Calculated properties

GGA-PBEsol gives Ge2N2O (Imm2) (+2% biaxial strain in the (100) plane) a lattice constant a of 3.062 Å, a lattice constant b of 9.416 Å, a lattice constant c of 4.976 Å, a density of 4.381 g/cm³, a mean distance to the nearest neighbour of 1.797 Å and a shortest distance from O to its first shell of neighbours of 1.773 Å.

HSE gives CuAg3Cd2Ge2S2Te6 (P1, #1) a lattice constant a of 7.500 Å, a lattice constant b of 7.542 Å, a lattice constant c of 8.628 Å, a density of 5.697 g/cm³, a mean distance to the nearest neighbour of 2.495 Å and a shortest distance from Cd to its first shell of neighbours of 2.638 Å.

HSE gives chalcopyrite AISe (-0.5% equibiaxial strain in (110)) a lattice constant a of 6.165 Å, a lattice constant c of 11.84 Å, a density of 5.620 g/cm³, a mean distance to the nearest neighbour of 2.617 Å, a shortest distance from Ag to its first shell of neighbours of 2.668 Å and a longest distance from Ag to its first shell of neighbours of 2.671 Å. In experiments on unstrained AgInSe2 (chalcopyrite, I-42d), a = 6.102, c = 11.69 Å (298 K) and the density is 5.81 g/cm³ (X-ray).

r²SCAN predicts that tetragonal TiIr (+0.8% axial strain in the [110] direction) has a lattice constant a of 2.926 Å, a lattice constant c of 3.481 Å, a density of 13.38 g/cm³, a mean distance to the nearest neighbour of 2.694 Å, a shortest distance from Ti to its first shell of neighbours of 2.694 Å and a longest distance from Ti to its first shell of neighbours of 2.926 Å. Experimentally, unstrained TiIr (tetragonally distorted CsCl type, P4/mmm) has a = 2.915, c = 3.468 Å.

r²SCAN+rVV10 predicts that TiMnSe4 (C2/m, #12) has a lattice constant a of 13.40 Å, a lattice constant b of 3.543 Å, a lattice constant c of 6.093 Å, a density of 5.371 g/cm³, a mean distance to the nearest neighbour of 2.504 Å and a β of the conventional cell of 116.5 °.

GGA-PBEsol predicts that L10 CoPt (P4/mmm, #123) (+0.5% axial strain in the [001] direction) has a lattice constant a of 2.652 Å, a lattice constant c of 3.687 Å, a density of 16.27 g/cm³, a mean distance to the nearest neighbour of 2.630 Å, a shortest distance from Pt to its first shell of neighbours of 2.630 Å and a longest distance from Pt to its first shell of neighbours of 2.652 Å. In the lab, unstrained CoPt (P4/mmm) shows a = 2.691, c = 3.684 Å (diffraction). In the lab, unstrained CoPt (phase not stated) shows a density of 15.7 g/cm³ (X-ray density).

r²SCAN+D3(BJ) predicts that C6N6O3 (P21, #4) has a lattice constant a of 5.835 Å, a lattice constant b of 7.590 Å, a lattice constant c of 9.090 Å, a density of 1.767 g/cm³, a mean distance to the nearest neighbour of 1.257 Å and a β of the conventional cell of 107.7 °. Experiment gives C6N6O3 (P21) a = 6.093, b = 7.504, c = 9.297 Å (293 K, on the paper's own axes).

r²SCAN gives In4AlN4As (R3m, #160) (-1.2% axial strain in the [0001] direction) a lattice constant a of 3.565 Å, a lattice constant c of 44.90 Å, a density of 6.220 g/cm³, a mean distance to the nearest neighbour of 2.127 Å, a shortest distance from Al to its first shell of neighbours of 1.857 Å and a longest distance from Al to its first shell of neighbours of 2.115 Å.